PBEsol run on (110) TiMnGa2 surface (Pmmm, #47), 8.8 Å film finished: electronic density of states near the Fermi level (within about 0.2 eV) = 0.865 states/eV per atom, spin polarization near the Fermi level = -7.21 %, largest local spin magnetic moment μ_spin = 2.692 μB
r²SCAN+rVV10 run on ordered HfS1.5Se0.5 (Cm, #8), sheet, 1 layer finished: valence band maximum below the vacuum level = 6.27 eV
PBEsol run on (100) YRh2Ge2 surface (I4/mmm, #139), 8.2 Å film finished: workfunction = 4.27 eV
WC run on InAlO3 (R32, #155), neutral O-site vacancy (VO) (next to 2 Al), 40-atom cell, from the pure elements (remark: doubtful: it includes the strain energy of another functional's geometry) finished: ΔEf = 5.37 eV
PW91 run on (110) PbSnTe2 surface (P4/mmm, #123), 9.7 Å film (remark: doubtful: it includes the strain energy of another functional's geometry) finished: E_surf = 0.14 J m⁻²
revPBE run on (11-20) CdMnTe2 surface (P-3m1, #164), 8.3 Å film finished: largest local spin magnetic moment μ_spin = 4.597 μB
PBE run on ferroelectric LiNbO3 (R3c), (11-20) surface, 10.1 Å film (remark: doubtful: it includes the strain energy of another functional's geometry) finished: E_surf = 0.91 J m⁻²
PBE run on (11-20) Au3AgIn surface (P3m1, #156), 4.6 Å film finished: E_surf = 0.62 J m⁻²
LDA (VWN) run on (101) TaP4 surface (P4/mmm, #123), 10.8 Å film (remark: doubtful: it includes the strain energy of another functional's geometry) finished: E_surf = 1.07 J m⁻²
PBEsol run on CoNiGeSi (P21), (100) surface, 13.7 Å film finished: calculated band gap = 0.00 eV
r²SCAN run on weberite-type Na2NiAlF7 finished: ΔHf = -3.14 eV/atom
SevenNet-l3i5 (machine-learned potential) run on HfZrSiGeO8 (I-4m2, #119) finished: single-crystal elastic constant C44 = 83.89 GPa, highest Γ-point phonon frequency of the simulation cell = 944.8 cm-1, mixing enthalpy with respect to I-4m2 HfZrSi2O8 and I-4m2 HfZrGe2O8 = 3.719 meV per atom, Hill-averaged Poisson ratio = 0.312, longitudinal sound speed in the polycrystalline material = 7.369 km/s, transverse sound velocity vt of the polycrystalline aggregate = 3.849 km/s
PBE run on MgPb2SSe2 (P-3m1), neutral S vacancy, 24-atom cell, from the pure elements finished: ΔEf = 2.04 eV
HSE06 run on CuAlTe2 (I-42d) finished: calculated direct gap Eg,dir = 1.950 eV [experiment: band gap 2.06 eV]
r²SCAN run on Sn3SeTe2 (C2/m, #12) finished: lattice constant a = 7.657 Å, cell parameter along the b axis = 13.29 Å, unit-cell edge length c = 7.655 Å, mass per unit volume = 6.246 g/cm3, average nearest-neighbor distance ⟨dNN⟩ = 3.074 Å, β (conventional cell) = 109.6 degrees
LDA run on Cd3S2Se (P3m1, #156), neutral S-site vacancy (VS) (site 1 of 2), 54-atom cell, from the pure elements (remark: doubtful: it includes the strain energy of another functional's geometry) finished: ΔEf = 4.11 eV
PBE run on Ca2TiNbO6 (P4/mmm, #123) finished: mass per unit volume = 4.240 g/cm3, average nearest-neighbor distance ⟨dNN⟩ = 2.110 Å, lattice constant a = 3.958 Å, unit-cell edge length c = 7.921 Å, mean interatomic distance between calcium and its 12 nearest neighbouring atoms = 2.804 Å
r²SCAN run on (11-20) TlIn surface (R-3m, #166), 10.4 Å film finished: workfunction = 3.65 eV
MACE-MPA-0 (machine-learned potential) run on ordered Sn0.25Si0.25Ge0.5 (P1, #1), neutral Sn-site vacancy (VSn) (site 3 of 3), 24-atom cell, from the pure elements finished: ΔEf = 1.54 eV
HSE06@PBE run on (11-20) Ga2AlP3 surface (P3m1, #156), 5.7 Å film finished: calculated direct gap Eg,dir = 1.321 eV
PBEsol run on CaLaAlO4 (I4mm), (100) surface, 5.6 Å film finished: E_surf = 1.46 J m⁻²
HSE06 run on InGa3S4 (P3m1), P substituting for S (site 2 of 4), 1 in 16 finished: calculated maximum gap around the Fermi energy = 1.279 eV, calculated E_gap (HOMO-LUMO) = 0.175 eV, net spin magnetization integrated over the cell = 0.998 μB, largest local spin magnetic moment μ_spin = 0.219 μB
PBEsol run on GaNO4 (I-4), (100) surface, 4.5 Å film finished: E_surf = -0.60 J m⁻²
PBEsol run on ScInO3 (P63/mmc), Cd substituting for In, 1 in 6 finished: net spin magnetization integrated over the cell = 1 μB, largest local spin magnetic moment μ_spin = 0.114 μB